Formula, Symmetry, Case, Theory, Remark, Result, experiment
Co3Al, Fm-3m, -, PBEsol, -, calculated energy band gap 0.00 eV, -
intermetallic NbFeCo4, "F-43m, no. 216", -, LDA (VWN), -, calculated energy band gap 0.00 eV, -
wurtzite OZn, "P63mc, no. 186", -, HSE06, -, calculated energy band gap 2.51 eV, band gap = 3.2 eV (300 K)
intermetallic PdSn, "Pnma, no. 62", -, HSEsol+SOC, -, mean density of states in a window of roughly ±0.4 eV centred on EF 0.221 states/eV per atom, -
intermetallic SrNiCu2, "R3m, no. 160", -, r2SCAN, -, mean density of states in a window of roughly ±0.4 eV centred on EF 0.504 states/eV per atom, -
scandium aluminum telluride ScAlTe2, "P-6m2, no. 187", "m/n superlattice, m = 2, n = 2", r²SCAN+D3(BJ)-ATM, -, formation enthalpy -0.76 eV atom⁻¹, -
AlAuCuSc4Zn, "R-3m, no. 166", "m/n superlattice, m = 2, n = 2", HSE06, -, volume 18.9 Å3/atom, -
CSnV2 MAX phase, -, -, RPA@r²SCAN, -, formation enthalpy -0.40 eV atom⁻¹, -
O6Sb2U, "C2/m, no. 12", -, rVV10, -, volume 15.3 Å3/atom, volume = 14.96 Å³/atom (diffraction)
MgCo2Zn3Si2, P3m1, -, TM, -, mean density of states in a window of roughly ±0.4 eV centred on EF 0.311 states/eV per atom, -
TiCoB3, Cmcm, -, PBEsol, -, mean density of states in a window of roughly ±0.4 eV centred on EF 0.297 states/eV per atom, -
zirconium cobalt nickel germanide Zr2CoNiGe2, "P21/c, no. 14", "m/n superlattice, m = 2, n = 2", PBEsol, -, bulk modulus B 171 GPa, -
intermetallic V6RhGa, "Pm-3, no. 200", -, PET-OMat-S (machine-learned potential), -, formation enthalpy -0.26 eV atom⁻¹, -
BaCa2Zn2In2, R-3m, -, PET-MAD-S 1.6 (machine-learned potential), -, formation enthalpy -0.42 eV atom⁻¹, -
tetragonal GeP, I4mm, -, r2SCAN, -, lattice parameter along the a axis 3.532 Å; c 5.718 Å; crystal density 4.823 g cm⁻³; average distance from each atom to its closest neighbor 2.382 Å; average distance d_avg from P to the 5 nearest atoms 2.511 Å, "a = 3.544, c = 5.581 Å (tetragonal high-pressure phase (distorted NaCl), quenched, X-ray precession photographs), density = 4.9 g/cm³ (tetragonal high-pressure phase (distorted NaCl), quenched, X-ray density)"
MgCdZnHgSe4, Pmm2, 1 + 1 superlattice, PET-OMAD-S (machine-learned potential), -, bulk modulus B 52 GPa, -
intermetallic HfIr, "P4/mmm, no. 123", -, HSE06, doubtful: it includes the strain energy of another functional's geometry, formation enthalpy -1.07 eV atom⁻¹, HfIr (phase not stated): formation enthalpy = -196.1 kJ/mol (crystal structure not reported)
francium cesium platinum hydride FrCsPtH2, "P4/nmm, no. 129", "m/n superlattice, m = 4, n = 4", r2SCAN, doubtful, hole eff. mass (directional harmonic avg.) 2.618 mₑ, -
CsCN, R3m, -, r2SCAN, -, volume 25.4 Å3/atom, -
GeLa2PTe2Y2, "Cmmm, no. 65", "m/n superlattice, m = 1, n = 1", optB88-vdW, -, mean density of states in a window of roughly ±0.4 eV centred on EF 0.297 states/eV per atom, -
ordered Mg0.5Zn0.5O, "P3m1, no. 156", "m/n superlattice, m = 2, n = 2", HSE06, -, crystal density 4.253 g cm⁻³; average distance from each atom to its closest neighbor 1.974 Å; lattice parameter along the a axis 3.264 Å; c 10.30 Å; average distance d_avg from Zn to the 4 nearest atoms 1.983 Å; average distance d_avg from Mg to the 4 nearest atoms 1.972 Å, -
niobium cobalt iridium silicide Nb2CoIrSi2, "P-4m2, no. 115", "m/n superlattice, m = 1, n = 1", r2SCAN, -, hole eff. mass (directional harmonic avg.) 0.309 mₑ; Voigt–Reuss–Hill shear modulus 103.0 GPa; E_Hill 266.0 GPa; Poisson's ratio νH in the Hill approximation 0.291; longitudinal sound speed in the polycrystalline material 6.391 km s⁻¹; polycrystalline transverse sound velocity 3.472 km s⁻¹, -
manganese nickel sulfide MnNiS2, "P-4m2, no. 115", -, optPBE-vdW, -, mean density of states in a window of roughly ±0.4 eV centred on EF 0.756 states/eV per atom, -
ordered PdPtSi0.5Ge0.5, "P3m1, no. 156", "m/n superlattice, m = 1, n = 1", r2SCAN, -, formation enthalpy -0.59 eV atom⁻¹, -
Ca4CdSnPb, R-3m, 2 + 2 superlattice, r2SCAN, -, formation enthalpy -0.64 eV atom⁻¹, -
AgAuBi2CuIn, "Pm, no. 6", "m/n superlattice, m = 2, n = 2", r2SCAN, -, reflectance at 589 nm 69.75 %; index of refraction n for 589 nm light 2.120; optical extinction coefficient at a wavelength of 589 nm 4.277; index of refraction n for 193 nm light 0.859; optical extinction coefficient at a wavelength of 193 nm 1.839, -
ordered CsSn0.5Ge0.5I3, "Fm-3m, no. 225", "m/n superlattice, m = 1, n = 1", PET-OMat-S (machine-learned potential), -, volume 46.5 Å3/atom, -
CuInSSe, "I212121, no. 24", "m/n superlattice, m = 1, n = 1", r2SCAN, -, formation enthalpy -0.60 eV atom⁻¹, -
ordered Ga0.5Al0.25In0.25O, "R-3m, no. 166", "m/n superlattice, m = 1, n = 1", mBEEF, doubtful: it includes the strain energy of another functional's geometry, formation enthalpy -1.73 eV atom⁻¹, -
Ti3In, Pmmn, -, LDA, -, calculated energy band gap 0.00 eV, -
intermetallic HfSc2Au, "P4/mmm, no. 123", -, PET-OMat-S (machine-learned potential), -, volume 21.4 Å3/atom, -
niobium ruthenium germanide Nb2Ru3Ge2, "R3m, no. 160", -, PET-OMat-S (machine-learned potential), -, Voigt–Reuss–Hill shear modulus 77.21 GPa; E_Hill 205.6 GPa; second-order elastic constant C11 319.6 GPa; second-order elastic constant C12 153.3 GPa; second-order elastic constant C13 147.8 GPa; second-order elastic constant C33 296.8 GPa, -